DFT results

We ran rVV10 on a 2D sheet of Sn₂O₃ (ditin trioxide) in R3̄, No. 148 (1-layer) and found that its theoretical Eg^dir is 2.926 eV.
When the (112̄0) La₂AsSb surface in P6₃/mmc, No. 194 (4.4 Å slab) is calculated with DFT-HSE06, the theoretical Eg^dir is 1.179 eV.
When the (010) SnPbCa₂O₆ surface in P2₁/c, No. 14 (11.6 Å slab) is calculated with HSEsol, the theoretical Eg^dir is 2.325 eV.
We ran HSE12s on the (010) PdCs₂S₂ surface in Immm, No. 71 (14.7 Å slab) and found that its theoretical Eg^dir is 2.045 eV.
When the (11-20) surface of NaLiBe2P2 in P-3m1 (3.6 Å film) is calculated with DFT-HSE06, the theoretical Eg^dir is 2.747 eV.
When the (112̄0) Bi₂TiHf₃P₂ surface in P3m1, No. 156 (5.6 Å slab) is calculated with DFT-HSE06 (remark: doubtful), the theoretical Eg^dir is 0.285 eV.
When the (010) surface of Ga2Al3N5 in C2/m (8.2 Å film) is calculated with DFT-HSE06, the theoretical Eg^dir is 3.453 eV. As measured, Ga2Al3N5 (alloy, P63mc) has a band gap of 5.0 eV (film, 10 K, band-edge photoluminescence peak).
We ran DFT (LDA) on the (010) Cd₃SSeTe surface in Cc, No. 9 (3.8 Å slab) and found that its theoretical Eg^dir is 1.812 eV.
We ran DFT-HSE06 on the (110) Cd₂Rb₂SSe₂ surface in C2/m, No. 12 (8.1 Å slab) and found that its theoretical Eg^dir is 2.712 eV.
When the (010) ZrIn₂F₆ surface in C2/m, No. 12 (11.6 Å slab) is calculated with HSE12s, the theoretical Eg^dir is 3.993 eV.
When a sheet of Hf4PtS10 in C2/m (2 layers) is calculated with SCAN+rVV10, the theoretical Eg^dir is 1.568 eV.
We ran DFT-HSE06 on the (110) Ta₂Ba₂O₇ surface in C2/m, No. 12 (6.2 Å slab) and found that its theoretical Eg^dir is 5.247 eV.
We ran HISS on the (110) surface of Sn2GeSi in I-42d (4.3 Å film, hydrogen-capped) and found that its theoretical Eg^dir is 2.818 eV.
When ZnCu₂Sr₂O₂S₂ in I4/mmm, No. 139 is calculated with DFT-PBEsol, the theoretical Eg^dir is 1.141 eV.
When a (100) film of CsRbCaCl4 (about 8 Å thick) is calculated with DFT-HSE06, the theoretical Eg^dir is 5.742 eV.
When the (001) B-ditantalum pentoxide surface (10.7 Å slab) is calculated with DFT-r2SCAN, the theoretical Eg^dir is 3.384 eV. In experiments on bulk Ta2O5 (Amm2), the band gap is 4.0 eV (powder, diffuse reflectance).